Computed values

## In6S7 in P21/m, No. 11
hybrid DFT (HSE06) results
calculated direct band gap: 0.69 eV
calculated SOC-corrected band gap: 0.69 eV
measured: band gap 0.64 eV (single crystal, electrical conductivity and Hall coefficient against temperature), band gap 0.93 eV (optical band-edge spectroscopy)